According to HSE06, Ba$_{2}$Sc$_{2}$O$_{5}$ (P4/mmm, tetragonal) has an average volume per atom of 15.7 Å³/atom.
According to MACE-MPA-0 (machine-learned potential), HfZrV6Ge4 (Amm2) (-2.4% biaxial strain in the (001) plane) has an average volume per atom of 15.1 Å³/atom.
At the r2SCAN level, Ta$_{2}$RuC (P6$_{3}$/mmc, hexagonal) (at 15 GPa) shows an average volume per atom of 13.1 Å³/atom.
According to PET-OMat-S+D3(BJ) (machine-learned potential), wurtzite zinc oxide (-2.4% biaxial strain in the (10-10) plane) has an average volume per atom of 11.9 Å³/atom. In the lab, unstrained ZnO (P63mc) shows a volume of 11.90 Å³/atom (293 K, diffraction).
According to BEEF-vdW, Y4AuZn (P4/mmm) (+2.4% biaxial strain in the (001) plane) has an average volume per atom of 27.2 Å³/atom.
According to HSE06+D3, C$_{4}$H$_{6}$N$_{2}$Te$_{2}$Si (Pmmn, orthorhombic) (at 1 GPa) has an average volume per atom of 15.4 Å³/atom.
At the Stillinger-Weber (force field) level, HgCd3Se2Te2 (R3m) shows an average volume per atom of 30.7 Å³/atom.
According to PBEsol, bcc Fe (Im-3m) (-2.4% uniaxial strain along [111]) has an average volume per atom of 10.7 Å³/atom. In experiments on unstrained Fe (Im-3m), the volume is 11.78 Å³/atom (diffraction).
According to r2SCAN+rVV10, PbS (Cmcm) has an average volume per atom of 25.8 Å³/atom. Experimentally, PbS (Fm-3m) has a volume of 25.98 Å³/atom (200 K, diffraction).
According to HSE06, La$_{2}$ScAlO$_{6}$ (R-3, rhombohedral) has an average volume per atom of 12.0 Å³/atom.
At the MACE-MPA-0 (machine-learned potential) level, ZrCoGe (Pnma) (+0.5% biaxial strain in the (001) plane) shows an average volume per atom of 15.7 Å³/atom.
At the PBEsol level, BaPt$_{3}$Cu$_{2}$ (P6/mmm, hexagonal) (-1.2% uniaxial strain along [0001]) shows an average volume per atom of 17.5 Å³/atom.
According to HSE06, HfTiNi$_{2}$Si$_{2}$ (R3m, rhombohedral) has an average volume per atom of 14.9 Å³/atom.
According to PBEsol, PrIrSi (P4/nmm, tetragonal) has an average volume per atom of 19.2 Å³/atom.
At the HSE06 level, Cd$_{4}$Zn$_{2}$S$_{3}$Te$_{3}$ (Cm, monoclinic) (+1% biaxial strain in the (001) plane) shows an average volume per atom of 28.3 Å³/atom.
At the MACE-MPA-0 (machine-learned potential) level, Rb$_{2}$PbCd$_{2}$Se$_{4}$ (C2/m, monoclinic) (at 6 GPa) shows an average volume per atom of 27.3 Å³/atom.
According to LDA, RbCoC$_{4}$O$_{4}$ (I-4, tetragonal) has an average volume per atom of 15.2 Å³/atom. Experimentally, RbCoC4O4 (C2/c) has a volume of 19.09 Å³/atom (diffraction).
At the EAM (force field) level, Ni3CuAl2 (P3m1) (-2.4% biaxial strain in the (11-20) plane) (remark: doubtful: it relaxed to a cell whose proportions differ from the given one's by over 8%) shows an average volume per atom of 12.4 Å³/atom.
According to rigid-ion Morse (force field), magnesium metagermanate (R-3, rhombohedral) (R-3 order with 62% unlike pairs) has an average volume per atom of 10.0 Å³/atom. In the lab, MgGeO3 (C2/c) shows a volume of 10.88 Å³/atom (293 K, diffraction).
According to HISS+SOC, Pt$_{2}$Pb$_{5}$ (R-3m, rhombohedral) has an average volume per atom of 26.4 Å³/atom.
At the PET-OMat-S (machine-learned potential) level, Y$_{2}$VCo$_{2}$ (Immm, orthorhombic) shows an average volume per atom of 18.4 Å³/atom.
According to PBEsol, Ta$_{5}$C$_{4}$N (R-3m, rhombohedral) has an average volume per atom of 10.9 Å³/atom.
According to PET-MAD-S 1.6 (machine-learned potential), TiPd6Bi (P4/mmm) has an average volume per atom of 16.1 Å³/atom.
At the MACE-MPA-0 (machine-learned potential) level, Zr$_{4}$CrN$_{5}$ (R-3m, rhombohedral) shows an average volume per atom of 11.5 Å³/atom.
According to PBEsol, Mn$_{5}$Ni (Amm2, orthorhombic) (+3% uniaxial strain along [010]) has an average volume per atom of 10.5 Å³/atom.
According to HISS, Ca$_{4}$Ni$_{4}$Si$_{3}$Ge (R3, rhombohedral) has an average volume per atom of 19.1 Å³/atom.
According to rev-vdW-DF2, PdO$_{2}$F$_{2}$ (P-1, triclinic) (+1.6% biaxial strain in the (100) plane) has an average volume per atom of 13.0 Å³/atom.
According to PET-OMAD-S (machine-learned potential), InGa$_{4}$PAs$_{4}$ (R3m, rhombohedral) has an average volume per atom of 23.2 Å³/atom.
According to r2SCAN, LaFe$_{2}$Ge (P6$_{3}$/mmc, hexagonal) has an average volume per atom of 19.7 Å³/atom.
At the PBEsol level, LuSc$_{3}$O$_{6}$ (R-3, rhombohedral) shows an average volume per atom of 12.8 Å³/atom.
According to PBEsol, Ti$_{4}$CoAl$_{3}$ (Cm, monoclinic) (+1% biaxial strain in the (001) plane) has an average volume per atom of 15.2 Å³/atom.
According to PET-MAD-S 1.6 (machine-learned potential), WMoRu5Ag (Amm2) has an average volume per atom of 14.3 Å³/atom.